DFT results

HSE06 gives BaSrHfPbO6 in Pmm2 a calculated E_gap of 2.82 eV.

HSE06 predicts that ordered PbZr0.5Ti0.5O3 in Amm2 (remark: doubtful: the step to a band edge, which was taken from another method's bands, may not hold here) has a calculated E_gap of 3.66 eV.

MACE-MPA-0 (machine-learned potential) gives GeO8TiZr2 in C2/m a V/N of 11.7 Å3/atom.

LAK predicts that an isolated sheet of ordered PbS0.5Se0.5 (remark: doubtful) has an EA of 2.58 eV.

r2SCAN predicts that Cd3MnO4 (cadmium manganese oxide) in Pm-3m has a maximum atom-resolved spin moment of 4.527 μ_B.

PBEsol predicts that La2FeAlO6 (lanthanum iron aluminum oxide) in P4/mmm has a total magnetic moment per atom of 0.13 Bohr magnetons per atom.

SevenNet-0 (machine-learned potential) predicts that CuS2Sb in R-3m has an E_form of -0.09 eV per atom. Measurements on CuS2Sb (Pnma) find a formation enthalpy of -126.9 kJ/mol (powder, 298 K, EMF with a Cu+ solid electrolyte).

AM05 predicts that BiSeTeTl in C2/m has a K0 of 34 GPa.

MEAM (force field) gives the Mn-Fe-Co-Ni compound MnFeCo2Ni4 in C2/m a lowest optical phonon frequency at Γ (imaginary shown as negative) of 133.7 cm-1.

PBEsol gives WNb2VO8 (tungsten niobium vanadium oxide) in Pm a mean bond length between the Nb site and its 6 nearest neighbours of 2.033 Å.

MACE-MPA-0 (machine-learned potential) predicts that the Ir-Cu-Al compound IrCuAl4 in P4/mmm (remark: without LO-TO splitting) has a maximum zone-center phonon frequency (no LO-TO splitting) of 350 cm-1.

r2SCAN predicts that SrNbO3 (strontium niobium oxide) in P4/mbm (-0.8% uniaxial strain parallel to [001]) has a D(E) averaged from about 0.2 eV below to about 0.2 eV above EF of 0.242 states/eV per atom.